DFT results

At the Hartree-Fock level, ordered ZnGe0.5Si0.5As2 [I-42m] (remark: doubtful) shows a calculated band gap of 5.9 eV.

At the SevenNet-l3i5 (machine-learned potential) level, CaPdBN [P4/nmm] shows an elastic constant C44 of 39.34 GPa, a Poisson's ratio (Hill average) of 0.329, a longitudinal speed of sound in a polycrystal of 5.512 km/s, a transverse speed of sound in a polycrystal of 2.782 km/s and an elastic Debye temperature of 387.1 K.

At the optB88-vdW level, CoSi (cobalt monosilicide) [C2/m] shows a density of states within about 0.2 eV of the Fermi level of 0.490 states/eV per atom.

According to r2SCAN, Fe6CdSi [R-3m] has a net magnetic moment of 1.9 μB per atom.

At the r2SCAN level, Ru (ruthenium) [Fm-3m] ((111) biaxial strain, ε∥ = +1%, ε⊥ = 0) shows a density of states within about 0.2 eV of the Fermi level of 1.067 states/eV per atom, a mean Fermi velocity of 6.919 10⁵ m/s, an energy relative to the unstrained cell of 6.756 meV/atom and a mean in-plane stress, positive in tension of 7.736 GPa.

According to r2SCAN, Ti2SiN [R-3m] (cell parameters taken from Ti2GeN) has a mean distance to the nearest neighbour of 2.254 Å and a mean distance from the Si site to its 12 nearest neighbours of 2.886 Å.

At the AM05 level, Hg5Se4Te [R3m] (+1.5% biaxial strain in the (0001) plane) shows an energy relative to the unstrained cell of 3.326 meV/atom and a mean in-plane stress, positive in tension of 1.123 GPa.

According to r2SCAN, Ti2N2S [Cmc21] (+1% strain applied along the [001] axis) has a volume of 18 Å³ per atom.

At the AM05 level, Ta2MnPt9 [P4/mmm] (cell parameters taken from Zr2MnPt9) shows a net magnetic moment of 0.4 μB per atom.

According to AM05, CuAu-I-type platinum manganese (remark: doubtful: it includes the strain energy of another functional's geometry) has a formation energy of -0.3 eV per atom.

According to HSE06, GeSnC [I41md] has a formation energy of 0.9 eV per atom.

At the PBEsol level, EuC2 (europium dicarbide) [C2/c] shows a net magnetic moment of 2.3 μB per atom. In the lab, EuC2 (I4/mmm) shows a saturation moment per atom of 2.333 μB (magnetization).

At the PET-OMat-S (machine-learned potential) level, VPd3 [Fmmm] shows a volume of 15 Å³ per atom. In experiments on VPd3 (I4/mmm), the volume is 14.34 Å³/atom (diffraction).

At the PET-OMat-S (machine-learned potential) level, Hf2Ir2Co2ZnIn [P-4m2] shows a volume of 16 Å³ per atom.

At the CAM-B3LYP level, In7Te10 [R32] (at a pressure of 6 GPa) shows a calculated band gap of 4.1 eV.

At the PBEsol level, LiLuNiSn [F-43m] (remark: without LO-TO splitting) shows a highest zone-center phonon frequency of 403 cm⁻¹.